cubic barium fluoride (Fm-3m), +1.6% (110) biaxial strain, out-of-plane dimension fixed by HSE06 -> computed electronic band gap 8.63 eV [expt.: unstrained BaF2 (Fm-3m): band gap 10.5 eV]
Sn2CuSrSi (I4mm), at the lattice parameters of SrPtSn2Si by r2SCAN -> computed electronic band gap 0.00 eV
CoGe2 (Cmce), +5.4% shear strain between [001] and [100] by r²SCAN+rVV10 -> computed electronic band gap 0.00 eV [expt.: unstrained CoGe2 (phase not stated): band gap 0 eV (metallic, no gap)]
AuSr2P (R-3m) by rMS-RPBEl -> computed electronic band gap 0.63 eV
Nb3VC2N2 (P3m1) by HSE12+SOC -> computed electronic band gap 0.00 eV
CrB-type niobium monoboride (Cmcm), shear strain of +4.5% between the [001] and [010] directions by PBEsol -> computed electronic band gap 0.00 eV [expt.: unstrained NbB (Cmcm): band gap 0 eV (a metal, no gap)]
AlSc2YO6 (R3) by r²SCAN+D3(BJ)-ATM -> computed electronic band gap 4.89 eV
RhYLiSb (F-43m) by TM -> computed electronic band gap 0.82 eV